Calculations on Si$_{8}$C$_{2}$SnGe$_{5}$ (Fmm2, No. 42) (+0.75% shear strain between [100] and [010]) with SOGGA11 yield a density of states within about 0.4 eV of the Fermi level of 0.170 states/eV per atom.
With HISS, we obtain for Bi$_{3}$Ag$_{4}$Mg$_{4}$Sb (I4mm, No. 107) a density of states within about 0.4 eV of the Fermi level of 0.129 states/eV per atom.
Calculations on Au$_{3}$CuNi$_{8}$ (P$\bar{6}$m2, No. 187) (at 6 GPa) with r²SCAN yield a density of states within about 0.4 eV of the Fermi level of 1.159 states/eV per atom, a spin polarisation near the Fermi level of -68.24 % and a largest spin moment on one atom of 0.681 μB.
Calculations on Sc8In2AlGa (Imm2) (+3% biaxial strain in the (100) plane) with r²SCAN yield a density of states within about 0.4 eV of the Fermi level of 1.080 states/eV per atom, an energy relative to the unstrained cell of 14.72 meV/atom and a mean in-plane stress, positive in tension of 3.256 GPa.
Calculations on Nb4MoSi3C8 (P3m1) with r²SCAN yield a density of states within about 0.4 eV of the Fermi level of 0.436 states/eV per atom.
Calculations on Sn$_{4}$NbS$_{8}$Se$_{2}$ (P3m1, No. 156) with LDA yield a density of states within about 0.4 eV of the Fermi level of 0.181 states/eV per atom.
Calculations on Y6Si2PTe3 (C2/m) (+1% biaxial strain in the (001) plane) with PBEsol yield a density of states within about 0.4 eV of the Fermi level of 0.252 states/eV per atom, an energy relative to the unstrained cell of 1.964 meV/atom and a mean in-plane stress, positive in tension of 1.226 GPa.
Calculations on AuAgSn4 (Imma) with r2SCAN-L yield a density of states within about 0.4 eV of the Fermi level of 0.434 states/eV per atom.
Calculations on YB$_{2}$ (P6/mmm, No. 191) (on the lattice of NpB2) with AM05 yield a density of states within about 0.4 eV of the Fermi level of 0.487 states/eV per atom.
With rev-vdW-DF2, we obtain for RuScNa$_{2}$O$_{6}$ (I4/mmm, No. 139) a density of states within about 0.4 eV of the Fermi level of 0.388 states/eV per atom.
Calculations on NbVAu8Ag2 (P4/mmm) with LDA yield a density of states within about 0.4 eV of the Fermi level of 0.531 states/eV per atom.
Calculations on Sn$_{4}$Nb (I$\bar{4}$2m, No. 121) (on the lattice of VSn4) with optPBE-vdW yield a density of states within about 0.4 eV of the Fermi level of 0.632 states/eV per atom.
With r²SCAN, we obtain for Al$_{3}$Ga$_{3}$N$_{4}$P$_{2}$ (P3m1, No. 156) (-1.5% uniaxial strain along [11-20]) a density of states within about 0.4 eV of the Fermi level of 0.046 states/eV per atom, an energy relative to the unstrained cell of 2.089 meV/atom and a uniaxial stress, positive in tension of -3.330 GPa.
Calculations on ZrV$_{4}$S$_{10}$ (P$\bar{3}$m1, No. 164) with LDA yield a density of states within about 0.4 eV of the Fermi level of 0.666 states/eV per atom, a spin polarisation near the Fermi level of 26.01 % and a largest spin moment on one atom of 0.757 μB.
Calculations on VAg$_{3}$Sc$_{3}$Te$_{8}$ (R$\bar{3}$m, No. 166) with N12 yield a density of states within about 0.4 eV of the Fermi level of 0.404 states/eV per atom, a spin polarisation near the Fermi level of 49.73 % and a largest spin moment on one atom of 1.558 μB.
With LDA, we obtain for Ti$_{3}$TaSe$_{6}$Te$_{2}$ (P$\bar{6}$m2, No. 187) (on the lattice of TaMo3Se6Te2) a density of states within about 0.4 eV of the Fermi level of 0.615 states/eV per atom.
Calculations on SiGe$_{8}$C$_{7}$ (P3m1, No. 156) with LDA yield a density of states within about 0.4 eV of the Fermi level of 0.217 states/eV per atom.
With r²SCAN, we obtain for FeLaSe$_{3}$ (Pnma, No. 62) a density of states within about 0.4 eV of the Fermi level of 0.468 states/eV per atom, a spin polarisation near the Fermi level of -13.15 % and a largest spin moment on one atom of 2.996 μB.
Calculations on Ni$_{5}$CoFe$_{6}$ (P2/m, No. 10) (at 9 GPa) with r²SCAN yield a density of states within about 0.4 eV of the Fermi level of 0.628 states/eV per atom, a spin polarisation near the Fermi level of -57.42 % and a largest spin moment on one atom of 2.786 μB.
Calculations on Mo$_{2}$CrTiC$_{2}$N$_{2}$ (P$\bar{3}$m1, No. 164) with r²SCAN yield a density of states within about 0.4 eV of the Fermi level of 0.366 states/eV per atom, a spin polarisation near the Fermi level of -4.69 % and a largest spin moment on one atom of 0.586 μB.
With PBEsol, we obtain for InNi$_{2}$Cu$_{2}$Lu (P$\bar{4}$m2, No. 115) a density of states within about 0.4 eV of the Fermi level of 0.614 states/eV per atom.
Calculations on PdNiPt$_{8}$La$_{2}$ (P6/mmm, No. 191) (-2% biaxial strain in the (10-10) plane) with r²SCAN yield a density of states within about 0.4 eV of the Fermi level of 0.662 states/eV per atom, an energy relative to the unstrained cell of 14.04 meV/atom and a mean in-plane stress, positive in tension of -6.412 GPa.
Calculations on CoTaP (Pnma, No. 62) with PBEsol yield a density of states within about 0.4 eV of the Fermi level of 0.669 states/eV per atom.
With r²SCAN, we obtain for HfZrTi6N8 (Fmmm) (+1.5% shear strain between [100] and [010]) a density of states within about 0.4 eV of the Fermi level of 0.396 states/eV per atom, an energy relative to the unstrained cell of 1.146 meV/atom and a shear stress of 2.446 GPa.
With AM05, we obtain for ZnCu$_{2}$Sc (Pm$\bar{3}$m, No. 221) a density of states within about 0.4 eV of the Fermi level of 0.560 states/eV per atom.
With PBEsol, we obtain for Mo$_{2}$AsN (Pmm2, No. 25) a density of states within about 0.4 eV of the Fermi level of 0.604 states/eV per atom.
In the lab, MnCu4In (P63mc) shows an ordered moment of 4.5 μB (for Mn, at 22 K, by neutron diffraction). Calculations on MnCu4In (F-43m) (spins up-up-down-down) with OFR2 yield a density of states within about 0.4 eV of the Fermi level of 0.436 states/eV per atom and a largest spin moment on one atom of 3.958 μB.
With vdW-DF-C09, we obtain for CaAs (P$\bar{6}$2m, No. 189) (+0.5% uniaxial strain along [0001]) a density of states within about 0.4 eV of the Fermi level of 0.127 states/eV per atom.
With MS-PBEl, we obtain for TiLa$_{3}$Sb$_{5}$ (P6$_{3}$/mcm, No. 193) (-3% uniaxial strain along [11-20]) (remark: doubtful) a density of states within about 0.4 eV of the Fermi level of 0.401 states/eV per atom.
With r2SCAN+rVV10, we obtain for TaMo$_{2}$VSe$_{8}$ (P3m1, No. 156) a density of states within about 0.4 eV of the Fermi level of 0.199 states/eV per atom, a spin polarisation near the Fermi level of -9.35 % and a largest spin moment on one atom of 1.139 μB.
With N12, we obtain for AlAgY (Pnma, No. 62) a density of states within about 0.4 eV of the Fermi level of 0.663 states/eV per atom and an energy relative to the Imm2 structure of 16.27 meV/atom.
With optB86b-vdW, we obtain for Ti$_{4}$NO (I4$_{1}$md, No. 109) a density of states within about 0.4 eV of the Fermi level of 0.557 states/eV per atom.